Calculations on 3R-copper indium oxide with WC yield a computed smallest direct gap of 0.621 eV.

Calculations on beta-quartz silicon dioxide with PBEsol yield a lowest optical phonon at the zone centre (negative if imaginary) of -65.14 cm⁻¹, a mean electronic relative permittivity of 2.370, a long-wavelength refractive index (mean over directions) of 1.540 and a birefringence (extraordinary less ordinary index) of 0.006. In the lab, it shows a refractive index of 1.54 (high (β) quartz, at 589 nm, mean over directions, high-temperature form) and a size of the birefringence of 0.007 (high quartz, at 589 nm). In the lab, SiO2 (amorphous) shows an electronic permittivity of 2.15 (high-frequency dielectric constant).

With r2SCAN, we obtain for an atomically thin sheet of Mo2SSe3 a lattice constant a of 3.285 Å, a lattice constant b of 5.685 Å, a mean distance to the nearest neighbour of 2.468 Å and a height between the outermost atoms of 3.364 Å.

Calculations on TaMn2 Laves phase with PBEsol yield a volume of 13 Å³/atom. In experiments on TaMn2 (P63/mmc), the volume is 13.26 Å³/atom (diffraction).

With BLYP, we obtain for Pb4C3Ge (Amm2, No. 38) (-2% isotropic strain within the (010) plane) a density of states within about 0.2 eV of the Fermi level of 0.264 states/eV per atom, an energy relative to the unstrained cell of 6.185 meV/atom and a mean in-plane stress, positive in tension of -2.023 GPa.

Calculations on NiPt (R-3m) (+2.4% uniaxial strain along [0001]) with r2SCAN yield a density of states within about 0.2 eV of the Fermi level of 0.643 states/eV per atom, a mean Fermi velocity of 5.489 10⁵ m/s, a spin polarisation near the Fermi level of -45.85 % and a largest spin moment on one atom of 0.966 μB. Measurements on unstrained Ni0.5Pt0.5 (alloy, Fm-3m) find an ordered moment of 0.28 μB (for Ni, magnetic diffuse neutron scattering).

Calculations on Al3P2As (Imm2, No. 44) with LDA yield a hole mass (harmonic mean over directions) of 0.309 m_e.

Calculations on low-temperature trilithium arsenate (-1.2% [001] uniaxial strain) with SCAN (remark: doubtful) yield a hole mass (harmonic mean over directions) of 2.861 m_e.

Calculations on Li2Pt7Pd7 (C2, No. 5) with PBEsol yield a shortest distance from Pd to its first shell of neighbours of 2.689 Å and a longest distance from Pd to its first shell of neighbours of 2.749 Å.

Calculations on Sn2HfTiO6 (I4mm, No. 107) (at 4 gigapascals) with RPBE (remark: doubtful: it relaxed to a cell whose proportions differ from the given one's by over 8%) yield a volume of 14 Å³/atom.

Calculations on cubic barium titanium oxide (Pm-3m, No. 221) with PBEsol yield a lowest optical phonon at the zone centre (negative if imaginary) of -197.6 cm⁻¹ and a mean electronic relative permittivity of 6.796. In experiments on BaTiO3 (P4mm), the electronic permittivity is 5.8 (from n squared).

Calculations on Na2SO (P31m, No. 157) with PBEsol yield a computed band gap of 1.0 eV.

Calculations on KSbP2O8 (R-3, No. 148) with HSE06@PBE yield a computed band gap of 4.8 eV.

With HSEsol, we obtain for Na3Cu5O4 (Cm) (-0.8% biaxial strain in the (001) plane) a computed band gap of 2.2 eV.

Calculations on cinnabar (HgS) (P3221) with LDA yield a hole mass (harmonic mean over directions) of 0.847 m_e.

With LDA, we obtain for Ge2SbGaTe5 (P3m1, No. 156) (+3% biaxial strain in (0001), no Poisson relaxation) (remark: doubtful) a density of states within about 0.2 eV of the Fermi level of 0.237 states/eV per atom.

Calculations on Ga3AlAs4 (Cm) (+1% biaxial strain in the (001) plane) with GFN1-xTB (tight binding) yield an energy relative to the unstrained cell of 1.331 meV/atom and a mean in-plane stress, positive in tension of 0.891 GPa.

With PET-OMat-S (machine-learned potential), we obtain for AgCu5Sb2 (Amm2, No. 38) (+2% isotropic strain within the (001) plane) an energy relative to the unstrained cell of 0.846 meV/atom and a mean in-plane stress, positive in tension of -0.605 GPa.

With PBEsol, we obtain for NaCuVN2 (P-4m2) a volume of 13 Å³/atom.

Calculations on AlBN2 (R3m) (-2% biaxial strain in the (0001) plane) with WC yield a mean electron effective mass of 0.42 m_e.

With PBE, we obtain for Al2PBi (R3m) a volume of 27 Å³/atom.

With PBE, we obtain for MnNi2CoB2 (Cm, No. 8) (remark: doubtful: it includes the strain energy of another functional's geometry) a formation energy of -0.2 eV/atom.

With PBE, we obtain for Cd6SSe5 (P3m1) (+3.38% shear strain between [0001] and [11-20]) a mean distance to the nearest neighbour of 2.651 Å, a shortest distance from Se to its first shell of neighbours of 2.671 Å and a longest distance from Se to its first shell of neighbours of 2.693 Å.

With HSE06@PBE, we obtain for MgZn5O6 (R3) (+1% biaxial strain in the (0001) plane) a computed smallest direct gap of 2.828 eV.

Calculations on Ag3Cu3Sb2 (Pmm2, No. 25) with LDA yield a density of states within about 0.2 eV of the Fermi level of 0.285 states/eV per atom.

With PBE, we obtain for W2ReO9 (P4/mmm) a density of states within about 0.4 eV of the Fermi level of 0.141 states/eV per atom.

Calculations on PdHfO3 (R-3, No. 148) (constrained to the NiHfO3 lattice) with PET-OMat-S (machine-learned potential) yield a shear modulus (Hill average) of 43.18 GPa, a Young's modulus (Hill average) of 122.0 GPa, an elastic constant C11 of 336.3 GPa, an elastic constant C12 of 263.6 GPa, an elastic constant C13 of 195.0 GPa and an elastic constant C33 of 232.5 GPa.

With MACE-MPA-0 (machine-learned potential), we obtain for Y2PTe2S (P-3m1, No. 164) a volume of 25 Å³/atom.

Calculations on GaAl2P3 (I-4m2, No. 119) (-1% isotropic strain within the (100) plane) with PBE0@PBE yield a computed smallest direct gap of 3.154 eV.

Calculations on NiAs-type CrTe (P63/mmc) (no spin) with PBEsol yield a lattice constant a of 4.174 Å, a lattice constant c of 4.782 Å, a density of 8.265 g/cm³ and a mean distance to the nearest neighbour of 2.541 Å. Experiment gives CrTe (P63/mmc) a = 3.981 Å.

With PBE0, we obtain for GeSi3 (Cm, No. 8) (-2% [001] uniaxial strain) a computed band gap of 1.6 eV.

With PBE+U, we obtain for Cu2AgF3 (P-3m1) a net magnetic moment of 0.0 μB/atom.